We ran DFT (r2SCAN) on ordered Cd0.5Zn0.5O (P3m1, #156) (ε_biax = +1.5% in the (0001) plane, all other strains zero) (remark: doubtful: it includes the strain energy of another functional's geometry) and found that its strain energy is 18.51 meV per atom. When BaPd2Bi2 (P4/mmm, #123) is calculated with DFT (PBEsol), the bulk modulus B0 is 59 GPa. When ordered AlSe0.5S0.5 (R3m, #160) (at p = 3 GPa) is calculated with PBE+D3(BJ), the CBM effective mass is 0.41 mₑ. When GdScO3 (orthorhombic perovskite, Pnma) is measured, a = 5.745, b = 7.931, c = 5.481 Å (Pnma setting, powder X-ray diffraction, on the paper's own axes). When unstrained GdScO3 (perovskite, Pnma) is measured, the density is 6.638 g/cm³ (from unit-cell volume). We ran DFT (PBE) on perovskite GdScO3 (ε_[100] = -3%, uniaxial) and found that its a is 5.610 Å, its lattice constant b is 8.115 Å, its lattice parameter c is 5.567 Å, its volumetric mass density is 6.557 g/cm3, its nearest-neighbor distance averaged over all atoms is 2.139 Å and its shortest bond length from Sc to its first coordination sphere is 2.087 Å. We ran revPBE on ZrO2 (P42/nmc) (+2% uniaxial strain along [100], other dimensions held) and found that its strain energy is 4.489 meV per atom and its tension-positive uniaxial stress is 5.981 GPa. In experiments on unstrained Se (P3121), the volume is 27.26 Å³/atom (diffraction). When trigonal Se (P3121, #152) (ε_[11-20] = -1%, uniaxial) is calculated with MACE-MPA-0+D3(BJ) (machine-learned potential), the mean atomic volume is 28.6 Å^3/atom. When Ge11C (P3m1, #156) (biaxially strained by +0.8% in the (0001) plane) is calculated with PET-OMat-S (machine-learned potential), the mean atomic volume is 22.2 Å^3/atom. We ran DFT (PBEsol) on Al4NP2Sb (P-4m2, #115) (remark: doubtful: it includes the strain energy of another functional's geometry) and found that its formation enthalpy is -0.43 eV atom⁻¹. We ran PBEsol+SOC on a sheet of TiReS4 (strained +1.5% along both in-plane axes) and found that its electronic density of states near the Fermi level (within about 0.2 eV) is 0.289 states/eV per atom. We ran RPBE on NiO (R-3m, #166) (+5.4% [11-20]/[1-100] shear strain) and found that its total magnetic moment per atom is 0.00 μB per atom. When HfZrCN (P4/mmm, #123) is calculated with AM05, the electronic density of states near the Fermi level (within about 0.2 eV) is 0.230 states/eV per atom and the Fermi-surface average of vF is 8.620 10⁵ m/s. We ran PBE+D3(BJ) on Ga2SeS (P3m1) (+1% uniaxial strain along [1-100]) and found that its mean transverse normal strain is -0.232 %. We ran DFT (PBEsol) on GeSb2O6 (P-31m, #162) and found that its formation enthalpy is -1.38 eV atom⁻¹. When Cd4As2S (P3m1, #156) (ε_biax = -3% in the (0001) plane, all other strains zero) is calculated with DFT (PBE), the electronic density of states near the Fermi level (within about 0.2 eV) is 0.098 states/eV per atom, the strain energy is 17.33 meV per atom and the mean in-plane stress σ∥ (positive = tensile) is -3.268 GPa. In experiments on unstrained ZnSe (F-43m), the volume is 22.55 Å³/atom (diffraction). We ran DFT (PBEsol) on zinc-blende ZnSe (F-43m) (-1% biaxial strain in the (001) plane) and found that its mean atomic volume is 22.2 Å^3/atom. We ran SCAN on NaMo2O4 (Fd-3m) (remark: not the ground state; doubtful: it includes the strain energy of another functional's geometry) and found that its formation enthalpy is -1.83 eV atom⁻¹. We ran DFT (LDA) on Pd2Ni5 (C2/m) (spins ferromagnetic) and found that its total magnetic moment per atom is 0.56 μB per atom. When LaYS3 (P3m1, #156) (ε_[0001] = +3.6%, uniaxial) is calculated with PET-OMAD-S (machine-learned potential), the strain energy is 4.246 meV per atom and the tension-positive uniaxial stress is 1.479 GPa. We ran WC on ordered BaZr0.5Ti0.5O3 (P4/mmm, #123) and found that its mean atomic volume is 13.7 Å^3/atom. We ran MACE-MPA-0 (machine-learned potential) on K2SnBr6 (Fm-3m, #225) (at p = 2 GPa) (remark: without LO-TO splitting) and found that its maximum zone-center phonon frequency (no LO-TO splitting) is 221 cm⁻¹. We ran DFT (PBEsol) on TaNb2N3 (P3m1, #156) and found that its formation enthalpy is -0.92 eV atom⁻¹. We ran DFT (PBE) on LaLuCO (R3m) and found that its formation enthalpy is -1.53 eV atom⁻¹. We ran DFT (PBEsol) on CoFeN2 (P-4m2, #115) (ε_biax = +2.4% in the (001) plane, all other strains zero) and found that its softest optical mode frequency at q = 0 (negative if unstable) is 146.9 cm⁻¹. When ordered SnS0.5Se1.5 (P-3m1, #164) (biaxially strained by +3% in the (0001) plane) is calculated with PBE0@PBE, the theoretical band gap Eg is 1.38 eV.